Calculated properties

With PBE, we obtain for monoclinic MgGa2S4 (magnesium thiogallate) (C2/c, #15) a lattice parameter a of 13.042 Å, a lattice parameter b of 22.859 Å, a cell length c of 6.467 Å and an angle β between lattice vectors a and c of 108.34 °.

Calculations on C40 niobium disilicide with vdW-DF2 yield a lattice parameter a of 4.932 Å and a cell length c of 6.702 Å. In experiments on it, a = 4.785, c = 6.576 Å (CrSi2 type (C40), X-ray diffraction).

Calculations on columbite-type calcium metaniobate with r2SCAN yield a lattice parameter a of 14.998 Å, a lattice parameter b of 5.783 Å and a cell length c of 5.217 Å. In the lab, it shows a = 14.926, b = 5.752, c = 5.204 Å (diffraction, on the paper's own axes).

With PBEsol, we obtain for tetragonal LiLuF4 (LLF) (I4_1/a, #88) a lattice parameter a of 5.120 Å and a cell length c of 10.479 Å. In the lab, LiLuF4 (I41/a) shows a = 5.132, c = 10.59 Å (scheelite type).

With revPBE+D3, we obtain for CoS2 (Pa-3) a lattice parameter a of 5.404 Å. When it is measured, a = 5.53 Å (cP12).

With vdW-DF3-opt2, we obtain for α-GeSe (Pnma) a lattice parameter a of 10.939 Å, a lattice parameter b of 3.882 Å and a cell length c of 4.381 Å. As measured, it has a = 10.842, b = 3.839, c = 4.395 Å (295 K, powder XRD, on the paper's own axes).

With B3LYP, we obtain for L12 Cu3Pd a lattice parameter a of 3.777 Å. As measured, it has a = 3.722 Å (L1_2).

With rVV10, we obtain for orthorhombic NiLuC2 (Amm2, #38) a lattice parameter a of 3.495 Å, a lattice parameter b of 4.505 Å and a cell length c of 6.018 Å. Experiment gives NiLuC2 (Amm2) a = 3.451, b = 4.479, c = 5.986 Å (single crystal, 298 K, single-crystal XRD, on the paper's own axes).

Calculations on rock-salt NbC (Fm-3m) with rev-vdW-DF2 yield a lattice parameter a of 4.474 Å. In the lab, NbC (Fm-3m) shows a = 4.47 Å (fcc, 298 K).

Calculations on cubic KB6 (potassium hexaboride) (Pm-3m, #221) with vdW-DF3-opt2 yield a lattice parameter a of 4.201 Å. In experiments on it, a = 4.233 Å (cubic).

Calculations on cubic rubidium calcium fluoride with r2SCANh yield a lattice parameter a of 4.444 Å. As measured, it has a = 4.452 Å.

Calculations on orthorhombic InSmBa2Se5 (Cmc2_1, #36) with BEEF-vdW yield a lattice parameter a of 4.361 Å, a lattice parameter b of 19.340 Å and a cell length c of 13.590 Å. Experimentally, it has a = 4.287, b = 18.805, c = 13.25 Å (153 K, diffraction, on the paper's own axes).

With r2SCANh, we obtain for orthorhombic palladium disulfide a lattice parameter a of 5.457 Å, a lattice parameter b of 5.547 Å and a cell length c of 8.005 Å. Experiment gives PdS2 (Pbca) a = 5.46, b = 5.541, c = 7.531 Å (powder, on the paper's own axes).

Calculations on Heusler Pd2LiGe (Fm-3m, #225) with r2SCAN+D3 yield a lattice parameter a of 5.983 Å. Experiment gives Pd2LiGe (Fm-3m) a = 6.008 Å (Heusler L21, 300 K, powder XRD).

Calculations on zinc-blende cuprous fluoride with revPBE+D3 yield a lattice parameter a of 4.849 Å.

With revPBE, we obtain for C15 Fe2Gd a lattice parameter a of 7.395 Å. Measurements on Fe2Gd (Fd-3m) find a = 7.396 Å (MgCu2 type, X-ray diffraction).

Calculations on Ce3Al (P63/mmc) with revPBE+D3 yield a lattice parameter a of 6.572 Å and a cell length c of 5.019 Å. As measured, it has a = 7.05, c = 5.462 Å (α, A3).

Calculations on alpha-PdTi with LAK yield a lattice parameter a of 4.567 Å, a lattice parameter b of 2.886 Å and a cell length c of 4.959 Å. In experiments on it, a = 4.55 Å (powder, X-ray diffraction, on the paper's own axes).

Calculations on pyrope garnet Al2Mg3Si3O12 with HSE06 yield a lattice parameter a of 11.446 Å. Experimentally, it has a = 11.459 Å (garnet, 298 K, X-ray diffraction).

Calculations on cubic LaB6 (lanthanum hexaboride) (Pm-3m, #221) with optB88-vdW yield a lattice parameter a of 4.155 Å. In the lab, LaB6 (Pm-3m) shows a = 4.156 Å (cubic hexaboride).

Calculations on monoclinic CaTe2O5 (P2_1/c, #14) with HSEsol yield a lattice parameter a of 9.381 Å, a lattice parameter b of 5.684 Å, a cell length c of 10.957 Å and an angle β between lattice vectors a and c of 114.69 °.

With vdW-DF-cx, we obtain for orthorhombic LaNiC2 (lanthanum nickel carbide) (Amm2, #38) a lattice parameter a of 3.943 Å, a lattice parameter b of 4.538 Å and a cell length c of 6.079 Å. As measured, it has a = 3.957, b = 4.561, c = 6.199 Å (orthorhombic CeNiC2 type, 300 K, neutron powder diffraction, on the paper's own axes).

With r2SCANh, we obtain for spessartine (Al2Mn3Si3O12) a lattice parameter a of 11.583 Å. As measured, it has a = 11.63 Å (body-centred cubic).

With PBE0, we obtain for L21 AlZrPd2 a lattice parameter a of 6.419 Å. Experimentally, it has a = 6.39 Å (L2_1, polycrystal, powder XRD Rietveld).

Calculations on monoclinic sodium aluminum fluoride with PBE0 yield a lattice parameter a of 5.406 Å, a lattice parameter b of 5.616 Å, a cell length c of 9.468 Å and an angle β between lattice vectors a and c of 124.65 °. In the lab, it shows a = 5.392, b = 5.601, c = 7.756 Å (monoclinic alpha phase, powder, 5 K, P21/n setting, neutron diffraction, on the paper's own axes).

With r2SCAN-L, we obtain for trigonal Zn2CaN2 (P-3m1, #164) a lattice parameter a of 3.446 Å and a cell length c of 5.984 Å. Experiment gives Zn2CaN2 (P-3m1) a = 3.464, c = 6.01 Å (powder X-ray diffraction).

With r2SCAN, we obtain for diamond cubic Si (Fd-3m) a lattice parameter a of 5.444 Å. Experimentally, it has a = 5.43 Å (298 K).

With HSE06, we obtain for L12 PtFe3 (Pm-3m, #221) a lattice parameter a of 3.779 Å. When it is measured, a = 3.73 Å (L1_2, ordered, below 850 C).

With rev-vdW-DF2, we obtain for orthorhombic InBa2SbSe5 (Cmc2_1, #36) a lattice parameter a of 4.320 Å, a lattice parameter b of 19.044 Å and a cell length c of 13.123 Å. As measured, it has a = 4.305, b = 18.968, c = 13.034 Å (153 K, X-ray diffraction, on the paper's own axes).

With MS2, we obtain for cubic IrCr3 (Pm-3n, #223) a lattice parameter a of 4.666 Å. In the lab, it shows a = 4.668 Å (A15).

Calculations on tetragonal CeB4 (cerium tetraboride) (P4/mbm, #127) with r2SCAN+D4 yield a lattice parameter a of 7.157 Å and a cell length c of 4.061 Å. In experiments on CeB4 (P4/mbm), a = 7.202, c = 4.093 Å (tetragonal).

Calculations on monoclinic NaB3O5 (sodium triborate) (P2_1/c, #14) with r2SCAN yield a lattice parameter a of 8.910 Å, a lattice parameter b of 11.080 Å, a cell length c of 12.049 Å and an angle β between lattice vectors a and c of 90.34 °.